| formula | space group | lab value | method | result |
|---|---|---|---|---|
| AgO | P2₁/c, monoclinic | - | r2SCAN | isotropic average of the electronic dielectric tensor 19.57 |
| Ba3Ta2O8 | R-3m | - | r2SCAN | isotropic average of the electronic dielectric tensor 3.46 |
| SrAg2SnSe4 | I222 | - | r²SCAN+rVV10 and r²SCAN | isotropic average of the electronic dielectric tensor 7.63 |
| HgCd2Te3 | Cmc21 | - | r²SCAN+rVV10 and r²SCAN | isotropic average of the electronic dielectric tensor 8.72 |
| WMo₂Te₂Se₄ | P3m1, trigonal | - | r²SCAN+rVV10 and r²SCAN | isotropic average of the electronic dielectric tensor 13.12 |
| CuAu-I-type Ga₂SbAs | - | - | r²SCAN+rVV10 and r²SCAN | isotropic average of the electronic dielectric tensor 14.24 |
| CuGaTeSe | Cc, monoclinic | - | r²SCAN+rVV10 and r²SCAN | isotropic average of the electronic dielectric tensor 10.65 |
| Ba₂InAsS₅ | Cmc2₁, orthorhombic | - | r²SCAN+rVV10 and r²SCAN | isotropic average of the electronic dielectric tensor 6.60 |
| 2H-MoS₂ | - | electronic permittivity = 15.2 (single crystal, in the basal plane, oscillator fit to polarized infrared reflectance), static permittivity = 6.28 (2H, along c, infrared reflectivity) | r2SCAN | isotropic average of the electronic dielectric tensor 11.70; mean static relative permittivity εs 11.8; average polar optical phonon energy ħω_po 50 meV; average phonon energy 37 meV |
| BaSrZrSnO₆ | F-43m, cubic | - | r2SCAN | isotropic average of the electronic dielectric tensor 4.12 |
| WO3 | P-421m | WO3 (P21/c): electronic permittivity = 5 (300 K) | r2SCAN | isotropic average of the electronic dielectric tensor 5.16 |
| GaAlSb₂ | R3m, rhombohedral | - | r²SCAN+rVV10 and r²SCAN | isotropic average of the electronic dielectric tensor 12.50 |
| ErPdSb | F-43m, cubic | - | r2SCAN | isotropic average of the electronic dielectric tensor 15.85 |
| 3R-CuScO₂ | - | - | r2SCAN | isotropic average of the electronic dielectric tensor 5.50; mean static relative permittivity εs 11.9; average polar optical phonon energy ħω_po 69 meV; average phonon energy 43 meV |
| MgHgSe₂ | R3m, rhombohedral | - | r²SCAN+rVV10 and r²SCAN | isotropic average of the electronic dielectric tensor 7.18 |
| Ag₃SbS₄ | I-42m, tetragonal | - | r2SCAN | isotropic average of the electronic dielectric tensor 8.63 |